Computed values

* TiAl3-type Ga3Nb, under an applied pressure of 5 GPa: MACE-MPA-0 (machine-learned potential) volume 15.2 A^3/atom; vs expt.: Ga3Nb (I4/mmm) at ambient pressure: volume 15.69 Å³/atom (diffraction)
* tetragonal PTO (P4mm, No. 99), biaxially strained by +1.5% in the (100) plane: PBE0 computed bandgap 3.62 eV
* cubic double perovskite TaScBa2O6: r2SCAN crystallographic density D_x 7.061 g cm⁻³, mean nearest-neighbour (NN) spacing 2.196 Å, cell parameter a 8.248 Å, mean Sc-site bond distance (CN = 6) 2.123 Å; vs expt.: a = 8.226 Å (powder, synchrotron X-ray diffraction)
* mitrofanovite Pt3Te4 (R-3m): LDA (VWN) density of electronic states g(E) within roughly 0.2 eV on either side of the Fermi level 0.335 states/eV per atom
* tetragonal SrK2H2Br2 (P4/mmm, No. 123): PBE+D3 hole effective mass m_h* harmonically averaged over directions 1.162 m₀
* trigonal In2Au3 (P-3m1, No. 164), +1% [11-20] uniaxial strain, lateral dimensions fixed: PBE mean nearest-neighbour (NN) spacing 2.840 Å, shortest bond length from In to its first coordination sphere 2.816 Å, longest In bond length in the first coordination shell 3.468 Å
* monoclinic ZrSi5Ge6 (Cm, No. 8): PBEsol volume 20.8 A^3/atom
* ilmenite-type manganese metagermanate (R-3, No. 148), uniaxial strain ∥ [0001]: -2.4%: r2SCAN volume 10.3 A^3/atom; vs expt.: unstrained MnGeO3 (Pbca): volume 12.07 Å³/atom (diffraction)
* In2GaP2As (Imm2): PBEsol shear modulus (VRH average) 35.57 GPa, modulus of elasticity (Hill average) 90.80 GPa, isotropic Poisson ratio (VRH) 0.276, empirically predicted hardness H_V 5.371 GPa, polycrystalline P-wave velocity 4.823 km s⁻¹
* trigonal zinc germanium nitride (P3m1, No. 156): LDA volume 11.3 A^3/atom; vs expt.: ZnGeN2 (Pna21): volume 11.40 Å³/atom (diffraction)
* orthorhombic RuPtGeSi (Pmc2_1, No. 26): PBEsol (remark: doubtful) density of electronic states g(E) within roughly 0.2 eV on either side of the Fermi level 0.110 states/eV per atom
* monoclinic SnSi4Ge5 (Cm, No. 8), +2.4% [001] uniaxial strain, lateral dimensions fixed: PBEsol computed bandgap 0.19 eV
* monoclinic Ni2NbSc (Pm, No. 6), uniaxial strain ∥ [100]: -2.4%: PET-OMat-S (machine-learned potential) energy difference ΔE with respect to the unstrained lattice 0.809 meV per atom, uniaxial stress (+ tensile, − compressive) -0.850 GPa
* tetragonal SZO (P4/mbm, No. 127): r2SCAN shear modulus (VRH average) 98.27 GPa, modulus of elasticity (Hill average) 244.2 GPa, structural energy difference relative to the Pnma form 16.49 meV per atom, isotropic Poisson ratio (VRH) 0.243, polycrystalline P-wave velocity 7.331 km s⁻¹; vs expt.: SrZrO3 (Pnma): Poisson's ratio 0.25; SrZrO3 (perovskite, Pnma): Young's modulus 170 GPa
* palladium: LAK density of electronic states g(E) within roughly 0.2 eV on either side of the Fermi level 2.183 states/eV per atom, Fermi velocity averaged over the Fermi surface 2.632 10⁵ m/s, shear modulus (VRH average) 24.64 GPa, modulus of elasticity (Hill average) 69.56 GPa, single-crystal elastic constant C11 144.1 GPa, single-crystal elastic constant C12 123.9 GPa; vs expt.: shear modulus 48 GPa (polycrystal, 298 K), Young's modulus 124 GPa (298 K), C11 234.1 GPa, C12 176.04 GPa (fcc, single crystal, 300 K, adiabatic)
* Ni5SiAs3 (C2/c): PBE volume 13.7 A^3/atom
* KH (Fm-3m): PBEsol (remark: without LO-TO splitting) highest optical phonon frequency at Γ 481 cm^-1
* LaBiAl2O6 (P4/nbm): PBEsol+D3(BJ) (remark: doubtful: it includes the strain energy of another functional's geometry) heat of formation -2.84 eV atom⁻¹
* trigonal Ag2Co (P-3m1, No. 164): PBEsol (remark: not the ground state) heat of formation 0.33 eV atom⁻¹
* tetragonal TiHfSi2O8 (I-4, No. 82): PBEsol computed minimum vertical band gap 2.562 eV
* β′-AgMg, biaxially strained by +1.5% in the (111) plane, cell otherwise fixed: EAM (force field) energy difference ΔE with respect to the unstrained lattice 4.828 meV per atom, direction-averaged in-plane stress σ_ip (positive for tension) 2.513 GPa
* cubic zinc aluminate (Fd-3m, No. 227), lattice parameters set to ZnGa2O4 values: SevenNet-0 (machine-learned potential) polycrystalline P-wave velocity 7.570 km s⁻¹, speed of sound (shear waves, polycrystal) 4.339 km s⁻¹, Debye temperature Θ_D from the average sound velocity 649.0 K
* trigonal Ta2Zn2Ni2O9 (P-3c1, No. 165): r2SCAN net magnetic moment μ 0.00 μ_B/atom
* orthorhombic As3N5 (Imm2, No. 44), biaxially strained by +2.4% in the (100) plane: r2SCAN+rVV10 volume 11.7 A^3/atom
* tetragonal ZrSi5N8 (I-4, No. 82): GFN1-xTB (tight binding) electron band mass 4.13 m₀
* monoclinic Sn2Ni3Au2 (C2/m, No. 12), +1.5% [001] uniaxial strain, lateral dimensions fixed: PBE density of electronic states g(E) within roughly 0.2 eV on either side of the Fermi level 0.667 states/eV per atom, energy difference ΔE with respect to the unstrained lattice 1.656 meV per atom, uniaxial stress (+ tensile, − compressive) 2.284 GPa
* In8Se7S (Cm): PBE+D3(BJ) mean In-site bond distance (CN = 4) 2.682 Å
* CuAu-ordered Ga2AsSb, ordering with Pm symmetry, 67% of pairs unlike: LDA (remark: doubtful: it includes the strain energy of another functional's geometry) relative energy vs. R3m ordering -4.108 meV per atom
* rhombohedral AgW3 (R-3m, No. 166): PBEsol volume 15.8 A^3/atom
* rhombohedral VNbC2 (R-3m, No. 166): PET-OMat-S (machine-learned potential) heat of formation -0.45 eV atom⁻¹
* cubic tetramanganese nitride (Pm-3m, No. 221): AM05 volume 10.0 A^3/atom; vs expt.: volume 11.57 Å³/atom (diffraction)
* CuPt-ordered In2PAs (R3m, No. 160), biaxially strained by +3% in the (10-10) plane: PBEsol+D3(BJ) volume 26.8 A^3/atom